At the TPSS level, zirconium niobium nitride (ZrNb<sub>2</sub>N<sub>3</sub>) (Immm, no. 71) (+2% biaxial strain in the (001) plane) shows a density of states within about 0.2 eV of the Fermi level of 0.382 states/eV per atom.

At the PBE level, Fe4Co3Ni (I4/mmm) (-1.2% biaxial strain in the (100) plane) shows a density of states within about 0.2 eV of the Fermi level of 1.038 states/eV per atom, a spin polarisation near the Fermi level of -70.21 %, a largest spin moment on one atom of 2.766 μB, an energy relative to the unstrained cell of 3.796 meV/atom and a mean in-plane stress, positive in tension of -4.451 GPa.

At the LDA level, zirconium titanium nickel silicide (Zr<sub>2</sub>TiNiSi<sub>4</sub>) (Pm, no. 6) (-1.5% biaxial strain in the (100) plane) shows a density of states within about 0.2 eV of the Fermi level of 0.523 states/eV per atom.

At the r2SCAN level, C2Si3 (Imm2) shows a density of states within about 0.2 eV of the Fermi level of 0.293 states/eV per atom.

According to PBEsol, gold gallium sulfide (AuGaS<sub>2</sub>) (P3m1, no. 156) has a density of states within about 0.2 eV of the Fermi level of 0.194 states/eV per atom and a mean Fermi velocity of 2.349 10⁵ m/s.

According to PBE, cesium lanthanum zirconium selenide (CsLaZr<sub>2</sub>Se<sub>6</sub>) (P-6m2, no. 187) has a density of states within about 0.2 eV of the Fermi level of 0.282 states/eV per atom.

According to LDA (VWN), FeNi2Ge (P4/mmm) (+2% biaxial strain in the (001) plane) (remark: not the ground state) has a density of states within about 0.2 eV of the Fermi level of 0.902 states/eV per atom, a mean Fermi velocity of 1.830 10⁵ m/s, a spin polarisation near the Fermi level of -68.83 % and a largest spin moment on one atom of 2.048 μB.

According to PBEsol, CoPtCu (P3m1) has a density of states within about 0.2 eV of the Fermi level of 0.927 states/eV per atom, a mean Fermi velocity of 3.687 10⁵ m/s, a spin polarisation near the Fermi level of -62.69 % and a largest spin moment on one atom of 1.730 μB.

At the LDA level, Ge<sub>2</sub>NbSbTe<sub>5</sub> (P3m1, no. 156) shows a density of states within about 0.2 eV of the Fermi level of 0.655 states/eV per atom.

According to PBEsol, C16 Zr<sub>2</sub>Ni (+1.5% biaxial strain in the (100) plane) has a density of states within about 0.2 eV of the Fermi level of 1.028 states/eV per atom, an energy relative to the unstrained cell of 3.045 meV/atom and a mean in-plane stress, positive in tension of 1.817 GPa.

According to PBEsol, InBP<sub>2</sub> (P-3m1, no. 164) has a density of states within about 0.2 eV of the Fermi level of 0.342 states/eV per atom.

According to WC, intermetallic PdAuSn<sub>8</sub> (C222, no. 21) (+3% biaxial strain in the (100) plane) (remark: doubtful) has a density of states within about 0.2 eV of the Fermi level of 0.417 states/eV per atom.

According to PBEsol, nickel silicide (NiSi) (P4/mmm, no. 123) has a density of states within about 0.2 eV of the Fermi level of 0.384 states/eV per atom.

According to r2SCAN, In<sub>2</sub>GaTe<sub>2</sub>Se (Immm, no. 71) (at 1 GPa) has a density of states within about 0.2 eV of the Fermi level of 0.337 states/eV per atom.

According to LDA, intermetallic TiCu (P-6m2, no. 187) has a density of states within about 0.2 eV of the Fermi level of 0.989 states/eV per atom and a mean Fermi velocity of 3.090 10⁵ m/s.

At the r2SCAN level, face-centered cubic Co shows a density of states within about 0.2 eV of the Fermi level of 0.657 states/eV per atom, a mean Fermi velocity of 5.438 10⁵ m/s, a spin polarisation near the Fermi level of -60.41 % and a largest spin moment on one atom of 1.964 μB. In experiments on Co (cubic close-packed (fcc), nanocrystalline, Fm-3m), the ordered moment is 1.8 μB (film, 21.6 nm, for Co, 300 K, SQUID magnetometry).

According to PBEsol, hafnium tantalum tungsten silicide (HfTaW<sub>2</sub>Si<sub>4</sub>) (Pmmm, no. 47) has a density of states within about 0.2 eV of the Fermi level of 0.494 states/eV per atom.

At the PBEsol level, Ba2TiMoO6 (Fm-3m) shows a density of states within about 0.2 eV of the Fermi level of 0.328 states/eV per atom, a shear modulus (Hill average) of 108.2 GPa, a Young's modulus (Hill average) of 272.0 GPa, a Poisson's ratio (Hill average) of 0.257, a longitudinal speed of sound in a polycrystal of 7.011 km/s and a transverse speed of sound in a polycrystal of 4.011 km/s.

According to revTPSS, intermetallic IrCo<sub>3</sub> (P-6m2, no. 187) (+2% biaxial strain in the (0001) plane, other dimensions held) has a density of states within about 0.2 eV of the Fermi level of 1.107 states/eV per atom, a mean Fermi velocity of 2.830 10⁵ m/s, a spin polarisation near the Fermi level of -25.21 % and a largest spin moment on one atom of 1.771 μB.

According to MS2, Ni2In3 (P-3m1) has a density of states within about 0.2 eV of the Fermi level of 0.331 states/eV per atom.

At the LDA level, B2 YCu (at 3 GPa) shows a density of states within about 0.2 eV of the Fermi level of 0.573 states/eV per atom and a mean Fermi velocity of 5.953 10⁵ m/s.

At the PBEsol level, intermetallic Cd<sub>3</sub>In (Immm, no. 71) (+0.8% uniaxial strain along [100]) shows a density of states within about 0.2 eV of the Fermi level of 0.324 states/eV per atom, a mean Fermi velocity of 12.24 10⁵ m/s and a uniaxial stress, positive in tension of 0.838 GPa.

According to PBEsol, iron platinum silicide (FePtSi<sub>4</sub>) (R-3m, no. 166) has a density of states within about 0.2 eV of the Fermi level of 0.414 states/eV per atom.

At the PBEsol level, HfOTe (P3m1, no. 156) shows a density of states within about 0.2 eV of the Fermi level of 0.275 states/eV per atom and a mean Fermi velocity of 3.276 10⁵ m/s.